Simulation summary

PbGa2Se2Te2 in Cccm | PBEsol | enthalpy of formation -0.4 eV atom⁻¹
RePtS2Se2 in Cm, constrained to the TaPtS2Se2 lattice | BEEF-vdW | DOS within ~0.2 eV of E_F 0.684 states/eV per atom
La4FeCuCo2Ge8 in Cm | r²SCAN | distance from germanium to the closest atom in its first coordination shell 2.287 Å | longest Ge bond length in the first coordination shell 2.604 Å
Sc3InO6 in R3 | PBEsol | enthalpy of formation -3.1 eV atom⁻¹
Cs2InCrI6 in Fm-3m | r2SCAN+rVV10 (remark: not the ground state; doubtful: it includes the strain energy of another functional's geometry) | enthalpy of formation -1.3 eV atom⁻¹
Nb6FeRu in Pm-3 | PET-OMat-S (machine-learned potential) | enthalpy of formation -0.1 eV atom⁻¹
Nb2Ru in P-3m1 | r²SCAN | atomic volume 16 Å^3/atom
Y2CoIr2Au in C2/m | MACE-MPA-0 (machine-learned potential) (remark: without LO-TO splitting) | top zone-centre optical mode 208 cm^-1
hcp Fe in P63/mmc, +1.2% shear strain between [11-20] and [1-100] | EAM (force field) | energy relative to the unstrained structure 0.136 meV/atom | shear stress τ 0.309 GPa
Rb2In2PbSn in P4mm | r²SCAN | atomic volume 37 Å^3/atom
BaAgAlF6 in P312, at p = 1.5 GPa | G0W0+BSE | electron–hole binding energy of the lowest direct excitonic state 2.808 eV | BSE refractive index at 589 nm 1.448
VPd3 in P63/mmc | WC | net spin moment 0.0 Bohr magnetons per atom
ZrPdSi in P63mc | HSE06 | calculated energy band gap 0.0 eV
PdTiNi2Ge2 in P-6m2 | HSE06 | calculated energy band gap 0.0 eV
LuNiZn4 in F-43m, constrained to the LuRuZn4 lattice | revTPSS | DOS within ~0.2 eV of E_F 0.602 states/eV per atom
CdBe4S2Se3 in I-4m2 | PET-OMat-S (machine-learned potential) (remark: without LO-TO splitting) | top zone-centre optical mode 600 cm^-1
Pt3NiGe4 in Pm | PET-OMat-S (machine-learned potential) | enthalpy of formation -0.4 eV atom⁻¹
C12H4I4O2S4 in P-1, under biaxial strain of -1% in the (100) plane | r2SCAN+rVV10 | atomic volume 16 Å^3/atom; vs expt.: unstrained C12H4I4O2S4 (P-1): volume = 17.76 Å³/atom (300 K, diffraction)
AsCl5 (arsenic pentachloride) in C2/m | HSE06+D3 | atomic volume 28 Å^3/atom
antiperovskite Ba3SnO in Pm-3m | PBEsol | lowest zone-center optical phonon frequency (negative if imaginary) 39.26 cm^-1
Sn2AlTaO6 in R-3, constrained to the Ge2AlTaO6 lattice | mBJ | calculated E_g (direct) 2.657 eV
SbI3Cl8 in P-1 | r2SCAN+D3(BJ) | cell parameter a 7.049 Å | cell parameter along the b axis 7.056 Å | c-axis length 7.697 Å | calculated density 3.470 g/cc | average distance from each atom to its closest neighbor 2.423 Å | distance from iodine to the closest atom in its first coordination shell 2.357 Å; vs expt.: a = 7.09 Å (single crystal, single-crystal X-ray diffraction, on the paper's own axes)
TiTa3B4 in Pmm2 | vdW-DF3-opt2 | atomic volume 11 Å^3/atom
NbW3S2Se6 in P-6m2 | rev-vdW-DF2 | enthalpy of formation -0.7 eV atom⁻¹
LaIrSbO6 in P312, biaxially strained by -4.5% in the (0001) plane, cell otherwise fixed | r²SCAN | DOS within ~0.2 eV of E_F 0.518 states/eV per atom | spin polarization P close to the Fermi level -99.06 % | largest local spin magnetic moment μ_spin 0.638 Bohr magnetons | energy relative to the unstrained structure 78.33 meV/atom | average in-plane stress (tensile positive) -21.26 GPa
Ti2MoNi in Fm-3m | BEEF-vdW | enthalpy of formation -0.3 eV atom⁻¹
Al3AsS3 in Cm | HSE06 | average nearest-neighbor distance at the 4-coordinate Al site 2.331 Å
La3Co7Pd2 in R-3m | PET-OMat-S (machine-learned potential) | bulk modulus B_0 100 GPa
Ru5Ni2Si2Ge2 in P3m1 | MACE-MPA-0 (machine-learned potential) | G_Hill 33.58 GPa | Young's modulus E in the Hill approximation 95.89 GPa | elastic stiffness constant C11 325.8 GPa | elastic stiffness constant C12 230.6 GPa | elastic stiffness constant C13 144.7 GPa | elastic stiffness constant C33 313.3 GPa
FeAl12 in Im-3 | PBEsol | atomic volume 16 Å^3/atom
Sr2AlSbO6 in Fm-3m | MACE-MPA-0 (machine-learned potential) | atomic volume 12 Å^3/atom
BaPt2Sb2 in I4/mmm | r²SCAN | enthalpy of formation -0.8 eV atom⁻¹